Simulation summary

r2SCAN+D4 gives ordered InSe0.75S0.25 (#156) a V/N of 29.0 A^3/atom.
PBE+D3 predicts that Au4LaKO8 (#82) (remark: doubtful) has a directional harmonic mean hole mass ⟨1/m_h*⟩⁻¹ of 3.099 m_0.
r2SCAN+D3(BJ) predicts that Al9CuAg2 (#123) ((001)-plane biaxial strain: +2.4%) has an electronic DOS in a window of about ±0.4 eV centered on the Fermi energy of 0.341 states/eV per atom.
DFT (PBE) predicts that Ti2CoMgO6 (#146) has a total magnetic moment per atom of 0.30 μB per atom.
DFT (PBE) gives rutile VO2 (P42/mnm) an electronic DOS in a window of about ±0.4 eV centered on the Fermi energy of 0.542 states/eV per atom and an electron spin polarization in an energy window around E_F of 84.99 %.
PET-OMat-S (machine-learned potential) predicts that AgNb3 (#221) (at the lattice parameters of Zr3Ag) has a lowest zone-center optical phonon frequency (negative if imaginary) of 52.23 cm⁻¹.
rigid-ion Morse (force field) predicts that SnZrSrBaO6 (#84) (remark: doubtful; without LO-TO splitting) has a maximum zone-center phonon frequency (no LO-TO splitting) of 904 cm⁻¹.
DFT (PBEsol) gives ZrTa2C3 (#139) a V/N of 11.5 A^3/atom.
HSE06 hybrid DFT gives SnMgN2 (#156) a theoretical band gap of 0.74 eV. In the lab, SnMgN2 (alloy, Fm-3m) shows a band gap of 2.3 eV.
PET-OMAD-S (machine-learned potential) predicts that ordered Zr0.25Hf0.5Ti0.25Si (#25) has a lowest zone-center optical phonon frequency (negative if imaginary) of -86.03 cm⁻¹.
PET-OMat-S (machine-learned potential) gives ScGaN2 (P4/mmm) (on the lattice of ScAlN2) an incompressibility of 238 GPa.
DFT (PBE) gives KTaO3 (Pm-3m) (+1% biaxial strain in the (001) plane) a lowest zone-center optical phonon frequency (negative if imaginary) of -152.6 cm⁻¹.
PET-OMat-S (machine-learned potential) predicts that SnGeSi (#8) has a V/N of 26.4 A^3/atom.
r2SCAN meta-GGA gives ordered CdSe0.25Te0.75 (#156) ((0001)-plane biaxial strain: -1%) a relative change in the (0001) interplanar spacing of 0.831 %.
DFT (PBE) predicts that PtMg (#198) ((001)-plane biaxial strain: -1%) has a mass density of 11.15 g cm⁻³, a mean nearest-neighbour distance of 2.665 Å, a minimum distance from Pt to its nearest neighbors of 2.665 Å, a largest Pt–ligand distance in the first coordination shell of 2.783 Å and a relative change in the (001) interplanar spacing of 1.170 %.
DFT (PBEsol) gives MoW2 (#164) (+3% equibiaxial strain in (0001), other strain components zero) (remark: without LO-TO splitting) a maximum zone-center phonon frequency (no LO-TO splitting) of 199 cm⁻¹.